DFT results

| Compound | Symmetry | Case | Method | Remark | Result | experimental value |
|---|---|---|---|---|---|---|
| Ti3VC3N | #160 | - | vdW-DF-cx | doubtful: it includes the strain energy of another functional's geometry | E_form -1.15 eV/atom | - |
| Pt2PuSi2 (100) surface | #129 | slab thickness = 8.4 Å | SOGGA | not the ground state | DOS within ~0.2 eV of EF 2.171 states/eV per atom; spin polarisation near the Fermi level 81.69 %; largest local spin magnetic moment μ_spin 5.237 μ_B | - |
| ZnAgYLa (110) surface | #216 | slab thickness = 7.7 Å | r2SCAN | - | mean nearest-neighbour distance 3.061 angstrom; distance between the top and bottom atomic planes of the slab 5.478 angstrom; shortest interatomic distance d_min 2.999 angstrom | - |
| In2AuCa | #63 | - | r2SCAN | - | lattice parameter a 4.577 angstrom; lattice constant b 10.83 angstrom; length of lattice vector c 7.629 angstrom; volumetric mass density 8.195 g/cm³; mean nearest-neighbour distance 2.897 angstrom; shortest interatomic distance d_min 2.829 angstrom | a = 4.564, b = 10.748, c = 7.597 Å (single crystal, single-crystal X-ray diffraction, on the paper's own axes) |
| FeSeO4 | Pmn21 | (100) surface, 11.9 Å film | HSE06 | not the ground state | E_vac − E_CBM 4.17 eV | - |
| Cu2Au3Pd3 (100) surface | #71 | slab thickness = 3.9 Å | PET-MAD-S 1.6 (machine-learned potential) | - | E_surf 1.54 J/m2 | - |
| ZrCuF6 | #12 | - | mBEEF | - | largest local spin magnetic moment μ_spin 0.830 μ_B | - |
| Sb2SeTe2 | #62 | neutral Se_i, supercell of 40 atoms | M08-SO | doubtful | calculated width of the largest electronic gap close to EF 2.643 eV; calculated ε(lowest unoccupied) − ε(highest occupied) 2.643 eV | undoped Sb2SeTe2 (alloy, R-3m): band gap 0.24 eV (300 K, infrared transmission) |